ScNi2 (Fd-3m) | SevenNet-l3i5 (machine-learned potential) | formation energy -0.55 eV/atom; vs observed: formation enthalpy = -129 kJ/mol (give or take 0.024, by direct synthesis calorimetry)
Ni3Sb (P63/mmc) | MACE-MPA-0 (machine-learned potential) | formation energy -0.13 eV/atom; vs observed: Ni3Sb (δ, Pmmn): formation enthalpy = -75.3 kJ/mol
ordered Cd0.2Hg0.8Se (I-4) | DFT-HSE06 | formation energy -0.39 eV/atom
Fe6Co (R-3m) | DFT-r2SCAN | formation energy -0.08 eV/atom
LaMnP2 (R-3m) | DFT-PBEsol | formation energy -0.90 eV/atom
Pd2AuCuSn4 (P-3m1) | DFT-PBEsol | formation energy -0.36 eV/atom
PdCu2Si (I4/mmm) | DFT-r2SCAN | formation energy -0.20 eV/atom
CaZr2Mo (P4/mmm) | WC (remark: doubtful: it includes the strain energy of another functional's geometry) | formation energy 0.14 eV/atom
TiTa2Mo (P42/mmc) | DFT-PBEsol | formation energy -0.05 eV/atom
TaSiAs (P3112) | DFT-HSE06 | formation energy -0.30 eV/atom
CaCoNi3O8 (R-3m) | rev-vdW-DF2 (remark: doubtful: it includes the strain energy of another functional's geometry) | formation energy -1.39 eV/atom
K2SnBrI3 (I4mm) | DFT-PBEsol | formation energy -1.22 eV/atom
Li2CdSiTe4 (I-42m) | PET-MAD-S 1.6 (machine-learned potential) | formation energy -0.65 eV/atom
WRh (Pmma) | DFT-r2SCAN | formation energy -0.16 eV/atom
Co13Ir3 (P4/mmm) | DFT-PBEsol (remark: doubtful: it relaxed to a cell whose proportions differ from the given one's by over 8%) | formation energy 0.17 eV/atom
MoCu2 (I4/mmm) | DFT (LDA) (remark: doubtful: it includes the strain energy of another functional's geometry) | formation energy 0.18 eV/atom